First-principles data

crystal, space group, case, observed, functional, remark, result
Mn2Sb, No. 129, -, "ordered moment = 3.87 μB (for Mn, the larger of two Mn sites' moments, by neutron diffraction)", PBEsol+SOC, not the ground state, N(E) within ~0.2 eV of E_F 0.948 states/eV per atom; highest spin magnetic moment among all atomic sites 2.844 μ_B; highest atom-resolved orbital moment m_L in absolute value 0.025 μ_B
Pb2Fe2OS2F2, No. 139, at 6 GPa, -, MS0, -, N(E) within ~0.2 eV of E_F 0.241 states/eV per atom; spin polarization near E_F 57.06 %; highest spin magnetic moment among all atomic sites 3.426 μ_B
V3CN2, No. 71, -, -, DFT (LDA), -, N(E) within ~0.2 eV of E_F 0.721 states/eV per atom
B2 CoAl, -, +3.6% shear strain between [110] and [001], -, vdW-DF-cx, -, N(E) within ~0.2 eV of E_F 0.493 states/eV per atom; ⟨v_F⟩ 3.043 10⁵ m/s; strain energy per atom 6.885 meV per atom; shear component of the stress tensor 5.415 GPa
ordered In0.25Ga0.75P0.25Sb0.75, No. 156, -, -, MS-B86bl, -, N(E) within ~0.2 eV of E_F 0.070 states/eV per atom
Ta4Nb2C3, No. 157, -, -, r2SCAN+SOC, -, N(E) within ~0.2 eV of E_F 0.226 states/eV per atom
NbRh2Zn, No. 139, -, -, SCAN+rVV10, -, N(E) within ~0.2 eV of E_F 0.326 states/eV per atom; ⟨v_F⟩ 6.334 10⁵ m/s
Be5Cu, No. 216, on the lattice of Be5Pd, -, DFT-PBEsol, -, "N(E) within ~0.2 eV of E_F 0.160 states/eV per atom; direction-averaged Drude plasma frequency 6.000 eV; bulk resistivity × MFP, directional mean 12.16 10⁻¹⁶ Ω m²"
SrZn2, No. 129, -, -, hybrid DFT (HSE06), -, N(E) within ~0.2 eV of E_F 0.546 states/eV per atom
Sc2TiSnN, P4/mmm, -, -, AM05, -, N(E) within ~0.2 eV of E_F 0.854 states/eV per atom
Zr2AuAl3, No. 166, -, -, GAM, -, N(E) within ~0.2 eV of E_F 0.742 states/eV per atom
LaSc2InN4, No. 123, -, -, hybrid DFT (HSE06), -, N(E) within ~0.2 eV of E_F 0.048 states/eV per atom